Computed values

## Cd3Pd3Zn2 in Immm, No. 71
r2SCAN meta-GGA results
mean atomic volume: 16.3 Å³/atom

## ordered Ga1.5Al0.5NP in Cm, No. 8, +1.5% strain applied along the [010] axis
r2SCAN meta-GGA results
calculated bandgap energy: 0.56 eV

## Hf4CuGaC2 in P-6m2, No. 187
optB86b-vdW results
density of states within about 0.2 eV of the Fermi energy: 0.495 states/eV per atom

## ordered LiAlSe1.5Te0.5 in C2, No. 5
SevenNet-0+D3(BJ) (machine-learned potential) results
lowest optical-branch frequency at the BZ center (negative for an imaginary mode): 57.57 1/cm

## MoCoRh5Al in Pmmm, No. 47
PET-OMat-S (machine-learned potential) results
arithmetic mean of the Voigt and Reuss shear moduli: 120.3 GPa
Young's modulus (Voigt–Reuss–Hill average): 305.4 GPa
Poisson's ratio (Hill): 0.269
polycrystalline longitudinal elastic wave velocity v_l: 6.007 km/s
isotropic aggregate V_S: 3.378 km/s
elastic Debye temperature θ_D: 467.6 K

## SrCl2 in P42/mnm, No. 136
HSE06 hybrid DFT results
calculated minimum direct band gap: 6.624 eV
measured: SrCl2 (Fm-3m): band gap 7.5 eV (Cl K and L2)

## Be2CuScTe4 in I-42m, No. 121
PET-OMat-S (machine-learned potential) results
heat of formation: -0.45 eV per atom

## In2Al5Sb7 in I-4m2, No. 119
HSE06 hybrid DFT results
calculated bandgap energy: 1.56 eV

## MgHfNi4 in F-43m, No. 216
vdW-DF-C09 results
heat of formation: -0.42 eV per atom

## YInAl2N4 in I-4, No. 82, biaxially strained by +4.5% in the (001) plane
PBEsol on HSE06 bands + spin-orbit coupling results
direction-averaged μ_e at 300 K: 449.9 cm2/V·s
μ_n (∥ strain plane, avg., 300 K): 490.3 cm2/V·s
mobility of electrons along the normal to the strained plane at T = 300 K: 369.2 cm2/V·s
direction-averaged hole drift mobility at 300 K: 21.48 cm2/V·s
μ_p (∥ strained plane, avg., 300 K): 22.22 cm2/V·s
component of the hole mobility tensor normal to the strained plane at 300 K: 20.02 cm2/V·s

## MgZrRhCu in F-43m
GGA-PBEsol results
lowest optical-branch frequency at the BZ center (negative for an imaginary mode): 111.1 1/cm
electron-phonon coupling strength λ: 0.710
electron mean free path at 300 K: 2.852 nm

## Ga2Te3 in I41md, No. 109, (001) in-plane biaxial strain of +1.5%, no out-of-plane cell relaxation
GGA-PBEsol results
lowest optical-branch frequency at the BZ center (negative for an imaginary mode): 25.32 1/cm

## In2Ga2BSb5 in I-4m2, No. 119
LAK results
remark: doubtful: it includes the strain energy of another functional's geometry
heat of formation: -0.01 eV per atom

## ordered Mg0.25Cd0.75S0.5Se0.5 in R3m, No. 160
CAM-B3LYP+SOC results
mean atomic volume: 26.5 Å³/atom

## SrLa2Hg3 in P4/mmm, No. 123, under +3% shear between [100] and [001]
r2SCAN meta-GGA results
remark: without LO-TO splitting
highest optical phonon frequency at Γ: 106 1/cm

## CuSiAsS in R3m, No. 160
HLE17 results
CBM effective mass: 0.13 m0

## AgZnAlS3 in Cm, No. 8
HSE06 hybrid DFT results
calculated bandgap energy: 2.46 eV

## Na2Ge2O5 in C2/m, No. 12
GGA-PBEsol results
remark: doubtful
m_h* (harmonic average over directions): 2.684 m0

## Cs2AuH5 in I4mm, No. 107
PET-OMAD-S (machine-learned potential) results
remark: without LO-TO splitting
highest optical phonon frequency at Γ: 2048 1/cm

## Ti2NbV3N6 in R3
PET-OMat-S (machine-learned potential) results
heat of formation: -1.17 eV per atom

## Cu3Ni in R-3m, No. 166
RPA@PBEsol results
remark: doubtful: it includes the strain energy of another functional's geometry
heat of formation: 0.05 eV per atom

## SrSnTe2 in Cm, No. 8
PET-OMAD-S (machine-learned potential) results
mean atomic volume: 34.0 Å³/atom

## ordered YSc0.5In0.5N2 in P4/mmm, No. 123, biaxially strained by -1% in the (001) plane
DFT-LDA results
calculated bandgap energy: 0.00 eV

## Cu2MnSiSe2Te2 in Fmm2, No. 42
HISS results
calculated bandgap energy: 1.76 eV